Simulation summary

We ran DFT-r2SCAN on mu-Ta₆Co₇ and found that its energy of formation is -0.13 eV per atom.
We ran optB86b-vdW on Ir₂Co₂NiAl₅ in P2/m (remark: doubtful: it includes the strain energy of another functional's geometry) and found that its energy of formation is -0.75 eV per atom.
We ran DFT-PBEsol on NbPdSi in P6̄2m and found that its energy of formation is -0.70 eV per atom.
We ran vdW-DF-cx on Ti6In2N in Fm-3m (remark: doubtful: it includes the strain energy of another functional's geometry) and found that its energy of formation is -0.65 eV per atom.
We ran DFT-HSE06 on Y₅CS₅ in C2/m (remark: doubtful: it includes the strain energy of another functional's geometry) and found that its energy of formation is -2.04 eV per atom.
We ran AM05 on BaYCuSe3 in P21/m (remark: doubtful: it includes the strain energy of another functional's geometry) and found that its energy of formation is -1.55 eV per atom.
We ran optB88-vdW on Ba₃Ca₃As₄P₂ in R32 (remark: doubtful: it includes the strain energy of another functional's geometry) and found that its energy of formation is -1.17 eV per atom.
When SrHfO₃ in P4/mbm is calculated with SevenNet-0 (machine-learned potential), the energy of formation is -3.42 eV per atom. When SrHfO3 (Pnma) is measured, the formation enthalpy is -1784 kJ/mol, or -3.697 eV/atom (298 K, Kubaschewski's thermochemical tables).
When Zr₂Ta₃C₅ in I4/mmm is calculated with optB86b-vdW (remark: doubtful: it includes the strain energy of another functional's geometry), the energy of formation is -0.81 eV per atom.
When Cd₅ZnS₅Se in Cm is calculated with DFT-r2SCAN, the energy of formation is -0.83 eV per atom.
When Sr2CaMgCl8 in Immm is calculated with SCAN+rVV10, the energy of formation is -2.63 eV per atom.
When Ge₃Pb₅ in Fmm2 is calculated with LAK (remark: doubtful: it includes the strain energy of another functional's geometry), the energy of formation is 0.20 eV per atom.
When RhPt₃ in Pm3̄m is calculated with DFT-r2SCAN, the energy of formation is -0.01 eV per atom.
When Mn₂Ru₅RhGa₄ in Cm is calculated with DFT-r2SCAN (remark: not the ground state), the energy of formation is -0.39 eV per atom.
When Pt₇Cu₅ in Pmm2 is calculated with optB88-vdW (remark: doubtful: it includes the strain energy of another functional's geometry), the energy of formation is -0.11 eV per atom.
When BaSrNiPtPb₆ in Amm2 is calculated with SCAN (remark: doubtful: it includes the strain energy of another functional's geometry), the energy of formation is -0.48 eV per atom.
We ran DFT-HSE06 on Bi4Se3O4 in Amm2 and found that its energy of formation is -0.77 eV per atom.
We ran DFT-HSE06 on MgAgSb in I-4c2 and found that its energy of formation is -0.29 eV per atom.
When Sc₄GaC₂Sb in P6̄m2 is calculated with vdW-DF3-opt2 (remark: doubtful: it includes the strain energy of another functional's geometry), the energy of formation is -0.73 eV per atom.
We ran r2SCAN+rVV10 on Ti2VC3 in I4/mmm and found that its energy of formation is -0.90 eV per atom.
When VW₃Co₄Ge₄ in Pm is calculated with DFT-r2SCAN, the energy of formation is 0.00 eV per atom.
When RhNi₃Si₂ in Pmc2₁ is calculated with r2SCAN+rVV10, the energy of formation is -0.64 eV per atom.
When MoSi₂ in Pnma is calculated with DFT-HSE06 (remark: doubtful: it includes the strain energy of another functional's geometry), the energy of formation is -0.53 eV per atom. When MoSi2 (I4/mmm) is measured, the formation enthalpy is -31 kcal/mol (298 K).
We ran vdW-DF2 on In₄AlGaAs₄Sb₂ in C2/m (remark: doubtful: it includes the strain energy of another functional's geometry) and found that its energy of formation is 0.15 eV per atom.
We ran r2SCAN+rVV10 on CaPb in P4/mmm (remark: doubtful: it includes the strain energy of another functional's geometry) and found that its energy of formation is -0.62 eV per atom. Measurements on it find a formation enthalpy of -28.6 kcal/mol, or -0.62 eV/atom (298 K).
When VWMoPd in I4mm is calculated with DFT-r2SCAN, the energy of formation is -0.04 eV per atom.
When WSnS3Te in Imm2 is calculated with PET-OMAD-S (machine-learned potential), the energy of formation is -0.40 eV per atom.
When Ti4GeC2Bi in P-6m2 is calculated with vdW-DF2 (remark: doubtful: it includes the strain energy of another functional's geometry), the energy of formation is -0.52 eV per atom.
We ran DFT-HSE06 on Sc2ZrNiCu2Al2Ga in Amm2 and found that its energy of formation is -0.57 eV per atom.
When Ag₉Cu in P4/mmm is calculated with PET-OMAD-S (machine-learned potential), the energy of formation is 0.02 eV per atom.
When W₂MoSi₅C₈ in R3m is calculated with r2SCAN+SOC (remark: doubtful: it includes the strain energy of another functional's geometry), the energy of formation is 0.10 eV per atom.
When Ag3AuIn8 in P422 is calculated with DFT-PBEsol, the energy of formation is -0.09 eV per atom.